Benchmark for C6H3N3O2S (P21/c)

Volume. Calculations give 10.77 Å³/atom with r2SCAN+rVV10. Measurements give 11.31 Å³/atom (150 K, diffraction).